Calculated properties

formula  space group  case  experimental value  functional  remark  magnetic moment per atom [Bohr magnetons per atom]
Ti4CrAlN2  P-6m2  (11-20) surface, 5.9 Å film  -  DFT (r2SCAN)  doubtful  0.18
intermetallic CoPt3  I4/mmm, No. 139  -  Co0.25Pt0.75 (Pm-3m): saturation moment per atom = 0.7 μB  DFT-PBEsol  -  0.67
TlMoOI4  C2, No. 5  two-dimensional crystal, thickness of 3 layers  -  optB86b-vdW+U  not the ground state  0.14
CuCd2P2O8  P-1, No. 2  (001) slab, 13.0 Å thick film  -  DFT-PBEsol  -  0.08
L12-ordered PtFe3  -  (311) slab, 6.6 Å thick film  -  N12  -  2.18
MnGe4Se5  -  slab model of the (100) surface, thickness ≈ 9 Å, Sn substituted for the outermost Ge  -  hybrid DFT (HSE06)  -  0.50
intermetallic Co3CuNi4  P2/m, No. 10  -  -  hybrid DFT (HSE06)  -  1.11
cotunnite-type MnF2  Pnma  (001) surface, 13.7 Å film  -  DFT (r2SCAN)  not the ground state  1.67
intermetallic Ti4VGa3  I4/mcm, No. 140  (100) slab, 10.0 Å thick film  -  DFT (r2SCAN)  doubtful  0.35
B20-type MnGe  -  -  saturation moment per atom = 0.95 μB (B20, in a saturating field, 5 K, approximate; field-induced technical saturation above about 13 T, helimagnet, magnetization curves)  DFT (r2SCAN)  -  1.26
Gd2B3C2  Cmmm  (010) surface, 6.8 Å film  -  hybrid DFT (HSE06)  -  2.06
TiV2Se6 (titanium vanadium selenide)  C2/m, No. 12  two-dimensional crystal, 1-layer slab  -  HISS  doubtful: the cells may be in different spin or electronic states, so their differences needn't come from the stated change  0.29
BaOsCoO6 (barium osmium cobalt oxide)  P312, No. 149  (11-20) slab, 10.2 Å thick film  -  r²SCAN+rVV10  -  0.11
intermetallic Ir4Co5  I4/mmm, No. 139  (110) slab, 11.0 Å thick film  -  DFT (LDA)  -  0.78
Mn5Ti6ZrSc4P8  Cmm2, No. 35  -  -  r²SCAN+rVV10  doubtful  0.42
Cs4IrO4 (cesium iridium oxide)  C2/m, No. 12  -  -  HSEsol  doubtful: the run may have ended in a false, metastable or unconverged electronic or spin state  0.11